DFT results

| compound | space group | case | functional | remark | result | experiment |
|---|---|---|---|---|---|---|
| FeMn$_2$Ba$_3$O$_9$ | P3m1 | (0001) biaxial strain, ε$_∥$ = +1.5%, ε$_⊥$ = 0 | MACE-MPA-0 (machine-learned potential) | doubtful | elastic strain energy 4.929 meV per atom; average in-plane stress (tensile positive) 3.875 GPa | - |
| Sn2Hg2SSeTe2 | R3m | - | PET-OMat-S (machine-learned potential) | - | average volume per atom 27.8 Å^3/atom | - |
| Hf3Ti2Se7Te3 | P3m1 | - | vdW-DF-C09 | - | electronic density of states near the Fermi level (within about 0.4 eV) 0.345 states/eV per atom | - |
| Al$_4$Cu$_2$Ag | R$\bar{3}$m | under 4 GPa | LDA | - | electronic density of states near the Fermi level (within about 0.2 eV) 0.277 states/eV per atom | - |
| Hf2Co2Ag | P4/mbm | - | PET-OMat-S (machine-learned potential) | - | average volume per atom 16.1 Å^3/atom | - |
| Hf4AuCu2Ga | R-3m | - | MACE-MPA-0 (machine-learned potential) | - | modulus of rigidity (Hill average) 32.84 GPa; Young's modulus (Voigt–Reuss–Hill average) 90.47 GPa; elastic stiffness c11 200.4 GPa; elastic stiffness c12 103.4 GPa; elastic stiffness c13 73.61 GPa; elastic stiffness c33 208.3 GPa | - |
| BeZn3Se2Te2 | Pmm2 | - | GGA-PBEsol | - | directionally averaged hole effective mass (harmonic mean) 0.238 m_e; median energy of optical transitions 4.890 eV | - |
| CoFe$_7$ | Pmmm | - | GGA-PBEsol | - | ρ$_{calc}$ 8.561 g/cm³; mean NN distance 2.417 Å; a 2.790 Å; cell length b 3.948 Å; c-axis length 7.922 Å; mean distance d$_{avg}$ of the 14 nearest atoms from the Co site 2.579 Å | - |
| Sc4SbTe3 | Pmm2 | - | HISS | doubtful: the k-mesh, or the interpolation on it, may be too coarse | electronic density of states near the Fermi level (within about 0.2 eV) 0.322 states/eV per atom | - |
| SnAu$_2$U | R$\bar{3}$m | under uniaxial strain of +2.25% in the [1$\bar{1}$00] direction | v2-sregTM | - | net magnetic moment μ 0.00 μ_B/atom | - |
| FeCs$_2$Se$_2$O$_6$ | R$\bar{3}$m | - | GGA-PBEsol | - | net magnetic moment μ 0.36 μ_B/atom | - |
| Al$_3$Cr$_4$ | I4/mmm | ε$_{biax}$ = -0.8% in the (001) plane | TASK | doubtful | electronic density of states near the Fermi level (within about 0.2 eV) 0.350 states/eV per atom; spin polarisation of the electronic states near the Fermi level 27.50 %; maximum local spin moment 3.091 Bohr magnetons | - |
| LuI$_3$O$_9$ | P2$_1$/c | - | r²SCAN | - | average volume per atom 15.2 Å^3/atom | - |
| In$_4$IrZr$_5$ | P4/mmm | - | r²SCAN | - | calculated E$_{gap}$ 0.00 eV | - |
| tungsten(IV) telluride | P$\bar{6}$m2 | ε$_{biax}$ = -1.5% in the (0001) plane | HSE03 | - | calculated E$_{gap}$ 1.20 eV | WTe2 (1T' monolayer, Pmn21): band gap = 0.06 eV (monolayer, film, doped, ARPES) |
| NaCl | R3m | - | mBJ | - | calculated E$_{gap}$ 8.88 eV | NaCl (NaCl type, Fm-3m): band gap = 8.5 eV |
| tetragonal calcium titanium trioxide | I4/mcm | under uniaxial strain of -0.75% in the [110] direction | GGA-PBEsol | doubtful | electron effective mass m* 0.76 m_e | - |
| HfMg$_4$GeO$_8$ | C2/m | - | r²SCAN | - | mean first-shell distance at the Mg site 2.045 Å | - |
| barium zinc oxide | P3$_1$21 | under uniaxial strain of -1% in the [0001] direction | MACE-MPA-0 (machine-learned potential) | - | elastic strain energy 0.431 meV per atom; uniaxial stress (+ tensile, − compressive) -0.787 GPa | - |
| MoPtTe$_4$ | C2/m | - | rev-vdW-DF2 | - | average volume per atom 25.7 Å^3/atom | - |
| GdPd2Sn3 | Pbcm | - | PBE+U | - | average volume per atom 22.6 Å^3/atom | - |
| RhBaO$_6$I | P312 | under 5 GPa | HSE | - | c-axis length 5.630 Å; ρ$_{calc}$ 5.926 g/cm³; minimum first-shell coordination distance d$_{min}$ of Ba 2.605 Å; distance from Ba to its farthest first-shell neighbor 2.605 Å; change in cell volume -4.497 % | - |
| C$_6$H$_2$Cl$_2$O$_4$ | P2$_1$/c | under 1.5 GPa | rVV10 | - | electron effective mass m* 2.94 m_e | - |
| Pd$_2$Co$_3$Fe$_3$ | P4mm | under 3 GPa | GGA-PBEsol | - | average volume per atom 11.8 Å^3/atom | - |
| B1 zirconium(IV) carbide | - | - | r²SCAN | - | average volume per atom 13.1 Å^3/atom | volume = 12.98 Å³/atom (298 K, diffraction) |
| ZnPt$_2$CaGe | P4/nmm | - | HSE | without LO-TO splitting | top zone-centre optical mode 254 cm⁻¹ | - |
| CaGe$_2$O$_5$ | P$\bar{1}$ | - | M06 | - | calculated minimum vertical band gap 5.332 eV | - |
| Al$_3$BAs$_3$Sb | Amm2 | - | HSE | - | calculated E$_{gap}$ 1.44 eV | - |
| Ba3As2S8 | P-3m1 | -1.5% biaxial strain in the (0001) plane | r²SCAN | - | average volume per atom 26.4 Å^3/atom | - |
| InCuTiCl6 | P312 | - | vdW-DF-C09 | doubtful: the gap is so narrow that the bands may be inverted | electron effective mass m* 2.19 m_e | - |
| Cd$_3$MgO$_4$ | Pmmm | ε$_{biax}$ = +3% in the (001) plane | r²SCAN | doubtful: two programs disagree under PBEsol | elastic strain energy 15.59 meV per atom | - |
| Cu$_8$PtFe$_2$ | C2/m | - | r²SCAN | - | mean distance d$_{avg}$ of the 12 nearest atoms from the Fe site 2.561 Å | - |